DFT (r2SCAN) gives ordered Na₀.₅Li₁.₅BF₅ (C2/m, no. 12) (+0.5% biaxial strain in the (001) plane) a volume per atom of 10.7 A^3/atom.

DFT (r2SCAN) predicts that BaSb2O6 (P-31m) has a volume per atom of 15.8 A^3/atom. When it is measured, the volume is 15.59 Å³/atom (294 K, diffraction).

DFT (r2SCAN) predicts that ordered Cd₀.₅Zn₀.₅Te (Pmn2₁, no. 31) has a volume per atom of 31.8 A^3/atom.

r²SCAN+SOC gives Pd2CdZn6 (P-62m) a volume per atom of 15.1 A^3/atom.

hybrid DFT (HSE06) predicts that cubic caesium lead chloride (Pm-3m, no. 221) has a volume per atom of 37.1 A^3/atom. Experiment gives CsPbCl3 (Pm-3m) a volume of 35.22 Å³/atom (diffraction).

hybrid DFT (HSE06) gives ZnO (F-43m) (-2.4% uniaxial strain along [110]) a volume per atom of 11.8 A^3/atom. Measurements on unstrained ZnO (P63mc) find a volume of 11.90 Å³/atom (293 K, diffraction).

DFT (r2SCAN) gives lithium scandium oxide (I4₁/amd, no. 141) a volume per atom of 10.2 A^3/atom.

GAM gives Ni3In2Se2 (R-3m) (at 4 GPa) a volume per atom of 17.0 A^3/atom.